Computed values

CsCl-type MgRh | PBEsol | average volume per atom 15 Å³ per atom; vs experiment: volume = 14.88 Å³/atom (diffraction)
TlZnF3 [Pm-3m], gap: HSE06, wavelength: 589, thickness: 500 | r2SCAN | calculated Kane energy at the minimum direct band gap 4.07 eV